DFT results

| Crystal | Space group | System | expt. | Functional | Remark | Result |
|---|---|---|---|---|---|---|
| FeNiB₂ | Pmn2₁ | (001)-plane biaxial strain: +2%, cell clamped out of plane | - | SevenNet-0 (machine-learned potential) | - | E_strained − E_unstrained 10.10 meV/atom; average in-plane stress (tensile positive) 9.605 GPa |
| TaReMoP₃ | Amm2 | - | - | rVV10 | - | volume per atom 15.3 Å³/atom |
| TaNb₃P₄ | P3m1 | - | - | DFT-PBEsol | - | ρ_calc 6.450 g/cc; average nearest-neighbor distance 2.400 Å; lattice parameter a 3.351 Å; unit cell dimension c 15.45 Å; ⟨d⟩ from the P site to its 4 NNs 2.419 Å |
| GaN | - | - | Debye temperature = 600 K (298 K) | DFT-PBEsol | - | Debye temperature from elastic constants 616.3 K |
| HfPtSe₄ | C2/m | - | - | DFT (LDA) | - | volume per atom 22.0 Å³/atom |
| perovskite YCrO₃ | - | [100]–[001] shear strain: +3.6% | YCrO3 (Pnma): ordered moment = 2.45 μB (for Cr, at 12 K, by neutron diffraction, on a powder) | PBE+U | not the ground state | highest spin moment of any atom 2.914 μ_B |
| YOCl | - | sheet, on the lattice of BiOCl | - | DFT (r2SCAN) | - | VBM depth below vacuum 7.79 eV |
| YScIn₂N₄ | Pmm2 | +1.6% strain applied along the [100] axis | - | DFT-PBE | - | volume per atom 13.2 Å³/atom |
| Hf₅Al₂C₃ | R3̄m | - | - | DFT (LDA) | - | computed electronic band gap 0.00 eV |
| MnGaSe₂I | P2/m | - | - | MACE-MPA-0 (machine-learned potential) | not the ground state; without LO-TO splitting | top zone-centre optical mode 223 cm-1 |
| LiVF3 | R-3 | +1% biaxial strain in the (0001) plane, other dimensions held | - | WC | doubtful | electron effective mass 4.81 m_e |
| GeSb2Te4 | - | sheet, +1% biaxial strain in its plane | - | WC | doubtful | VBM depth below vacuum 4.72 eV |
| LaBiSc₂O₆ | P4/mmm | - | - | HSE03 | - | computed direct gap Eg,dir 2.720 eV |
| Fe₂S₂Se | - | sheet | - | DFT-PBEsol | not the ground state; doubtful | net magnetic moment μ 0.30 μ_B/atom |
| Ti₄C₃N | Pm3̄m | +3% strain applied along the [001] axis | - | DFT (r2SCAN) | - | frequency of the lowest Γ-point optical mode (negative values denote imaginary frequencies) 252.1 cm-1 |
| GeYSbS₄ | I4̄m2 | at the lattice parameters of GeInSbS₄ | - | DFT-PBE | - | computed direct gap Eg,dir 0.321 eV |
| TaSnS₄ | P2/m | at the lattice parameters of TaPtS₄ | - | r2SCAN+D3(BJ) | - | N(E) within ~0.2 eV of EF 0.368 states/eV per atom |
| CdMnTe₂ | Cm | +1.5% strain applied along the [100] axis | - | DFT-PBE | - | net magnetic moment μ 0.00 μ_B/atom |
| GaSbBr6 | - | sheet, +3% biaxial strain in its plane | - | DFT-PBE | - | E_strained − E_unstrained 6.513 meV/atom; average in-plane stress (tensile positive) 0.686 N/m |
| GeSi4C7 | P-6 | +0.75% shear strain between [11-20] and [1-100] | - | PBE+D3(BJ) | doubtful: the gap is so narrow that the bands may be inverted | electron effective mass 0.06 m_e |
| Mg₂Zn₃O₅ | R3̄m | +1% strain applied along the [112̄0] axis | - | DFT-PBE | - | directionally averaged hole effective mass (harmonic mean) 1.226 m_e; E_strained − E_unstrained 0.601 meV/atom; longitudinal stress in uniaxial tension (+) or compression (−) 2.081 GPa |
| Cu₂ClBr | P3m1 | under biaxial strain of -0.8% in the (0001) plane | - | GFN1-xTB (tight binding) | - | volume per atom 22.4 Å³/atom |
| MgZnO₂ | P3m1 | under uniaxial strain of +1.6% in the [0001] direction, other dimensions fixed | MgZnO2 (alloy, P63mc): band gap = 4.5 eV (film) | GW (G0W0@PBE) | - | computed direct gap Eg,dir 3.322 eV |
| WVS₂Se₂ | P6̄m2 | -1% strain applied along the [11̄00] axis | - | PBE+D3(BJ) | - | N(E) within ~0.2 eV of EF 0.425 states/eV per atom; spin polarization P close to the Fermi level -41.35 %; highest spin moment of any atom 0.665 μ_B; E_strained − E_unstrained 1.095 meV/atom; longitudinal stress in uniaxial tension (+) or compression (−) -1.929 GPa |